DFT results

With BEEF-vdW, we obtain for HfSnPtSe₃S₃ (P1, #1) a mean atomic volume of 26 Å³/atom.
Calculations on ordered InP₀.₈Sb₀.₂ (I-4, #82) with r2SCAN+D4 yield a mean atomic volume of 27 Å³/atom.
Calculations on scandium selenide (Sc₂Se₃) (Immm, #71) (+0.5% uniaxial deformation along [010]) with DFT (r2SCAN) yield a mean atomic volume of 25 Å³/atom.
With DFT (r2SCAN), we obtain for sodium niobium oxide (NaNbO₃) (P4mm, #99) a mean atomic volume of 12 Å³/atom. When NaNbO3 (Pbcm) is measured, the volume is 11.88 Å³/atom (diffraction).
Calculations on YCuSnS3 (Ama2) with PET-OMat-S (machine-learned potential) yield a mean atomic volume of 22 Å³/atom.
Calculations on NiPd3Co4 (C222) with r2SCAN+rVV10 yield a mean atomic volume of 12 Å³/atom.
Calculations on Cu2MoBr6 (R-3) with r2SCAN+rVV10 yield a mean atomic volume of 25 Å³/atom.
With hybrid DFT (HSE06), we obtain for the Pd-In compound Pd₂In₃ (P-3m1, #164) (+1.2% uniaxial deformation along [0001]) a mean atomic volume of 20 Å³/atom.
With MS-PBEl, we obtain for scandium zirconium nitride (ScZrN) (P-6m2, #187) a mean atomic volume of 16 Å³/atom.
Calculations on KNaAg₂C₄N₄ (P2/m, #10) (at p = 6 GPa) with DFT (r2SCAN) yield a mean atomic volume of 15 Å³/atom.
Calculations on TiVW2 (F-43m) with PET-OMAD-S (machine-learned potential) yield a mean atomic volume of 15 Å³/atom.
Calculations on AlB2-type BaGa2 (P6/mmm) with DFT (r2SCAN) yield a mean atomic volume of 29 Å³/atom.